Computed values

wurtzite GaN (space group P6$_{3}$mc, hexagonal) | Hartree-Fock | theoretical band gap: 10.7 eV; vs observed: band gap = 3.39 eV (2H, direct)
ScBiSbInO$_{6}$ (space group R3, rhombohedral), at p = 8 GPa | TASK | theoretical band gap: 3.7 eV
AgAlTe$_{2}$ (space group P-4m2, tetragonal) | r2SCAN meta-GGA | theoretical band gap: 1.1 eV; vs observed: AgAlTe2 (chalcopyrite, I-42d): band gap = 2.2 eV
LaTlSe$_{2}$ (space group R-3m, rhombohedral) | HSE06 hybrid DFT | theoretical band gap: 2.2 eV
berndtite (SnS$_{2}$) (space group P-3m1, trigonal), strained +0.75% in shear between [0001] and [11-20] | rVV10 | theoretical band gap: 1.0 eV; vs observed: unstrained SnS2 (P-3m1): band gap = 2.17 eV
β-Si$_{3}$N$_{4}$, strained +3.38% in shear between [0001] and [1-100] | DFT (PBEsol) | theoretical band gap: 4.2 eV; vs observed: unstrained Si3N4 (amorphous): band gap = 5.0 eV (approximate value)
Mn$_{2}$Ge (space group P6$_{3}$/mmc, hexagonal), strained +3% in shear between [0001] and [11-20] | PBEsol+DMFT | theoretical band gap: 0.0 eV
CH$_{3}$Cl (space group Cmc2$_{1}$, orthorhombic), at p = 1.5 GPa | HSE06+D3 | theoretical band gap: 7.3 eV
zinc-blende InP, strained +2.4% in shear between [110] and [001] | DD-RSH-CAM | theoretical band gap: 1.3 eV; vs observed: unstrained InP (zincblende, F-43m): band gap = 1.42 eV (direct)
LaLuO3 (space group Pnma), +2% uniaxial strain along [100] | HSEsol | theoretical band gap: 6.2 eV; vs observed: LaLuO3 (Pnma): optical gap = 5.6 eV (at an unstated temperature, on a single crystal)
wurtzite CdSe, -0.5% equibiaxial strain in (11-20) | PBEsol+D3(BJ) | theoretical band gap: 0.6 eV; vs observed: unstrained CdSe (P63mc): band gap = 1.7 eV (bulk)
InAsS$_{3}$ (space group C2/m, monoclinic) | r2SCAN+D3(BJ) | theoretical band gap: 1.2 eV
TiMoSSe$_{3}$ (space group P3m1, trigonal), -0.8% equibiaxial strain in (0001) | vdW-DF-cx | theoretical band gap: 0.0 eV
HfSiGe$_{2}$O$_{8}$ (space group Cmmm, orthorhombic) | DFT-LDA | theoretical band gap: 2.3 eV
Sc$_{2}$CF$_{2}$ (space group R-3m, rhombohedral), +2.25% equibiaxial strain in (0001) | HISS | theoretical band gap: 2.4 eV
ScZn$_{3}$ (space group P6$_{3}$/mmc, hexagonal), using the TiZn$_{3}$ cell parameters | HSE06 hybrid DFT | theoretical band gap: 0.0 eV
YAuNiGe$_{2}$ (space group I-4m2, tetragonal), using the YCuNiGe$_{2}$ cell parameters | HSE06 hybrid DFT | theoretical band gap: 0.0 eV
InGeBiS (space group P3m1, trigonal) | r2SCAN+D3(BJ) | theoretical band gap: 0.5 eV
Ba2SrCl6 (space group P-62m), +3% shear strain between [1-100] and [0001] | AM05 | theoretical band gap: 4.3 eV
Al$_{6}$PAs$_{4}$Sb (space group Pmm2, orthorhombic) | HSE06 hybrid DFT | theoretical band gap: 1.7 eV
chalcopyrite ZnGeP$_{2}$ (space group I-42d, tetragonal), strained +1.12% in shear between [100] and [001] | DFT-LDA | theoretical band gap: 1.0 eV; vs observed: unstrained ZnGeP2 (chalcopyrite, I-42d): band gap = 2.2 eV (298 K)
Zr$_{2}$PbGeS$_{6}$Se$_{2}$ (space group Cm, monoclinic) | HSE06+D3(BJ) | theoretical band gap: 1.1 eV
La2CuPtAu2Ge4 (space group C222) | HSE06 hybrid DFT | theoretical band gap: 0.0 eV
CsNdS$_{2}$ (space group P6$_{3}$/mmc, hexagonal), at p = 2 GPa | LDA+U | theoretical band gap: 1.6 eV
HfTeSe (space group C2/m, monoclinic), -1.5% equibiaxial strain in (100) | r2SCAN meta-GGA | theoretical band gap: 0.0 eV
CuTlO2 (space group R-3m) | HSE06 hybrid DFT (remark: doubtful) | theoretical band gap: 0.3 eV
Ca$_{2}$In$_{4}$SO$_{7}$ (space group R3m, rhombohedral) | GW (G₀W₀@r2SCAN) | theoretical band gap: 3.0 eV
SrCaSn$_{3}$O$_{8}$ (space group Cm, monoclinic) | HSE06 hybrid DFT | theoretical band gap: 4.2 eV
Mg$_{2}$Al$_{2}$S$_{3}$Te$_{2}$ (space group P-3m1, trigonal), at p = 1.5 GPa | DD-RSH-CAM+SOC | theoretical band gap: 2.9 eV
TaCo$_{2}$ (space group Cmmm, orthorhombic) | HSE06 hybrid DFT | theoretical band gap: 0.0 eV
Sc$_{2}$Se$_{3}$ (space group Pnma, orthorhombic), +3% equibiaxial strain in (001) | PBE0+SOC | theoretical band gap: 1.5 eV; vs observed: unstrained Sc2Se3 (Fddd): band gap = 2.13 eV
AgCu (space group R-3m, rhombohedral) | r2SCAN meta-GGA | theoretical band gap: 0.0 eV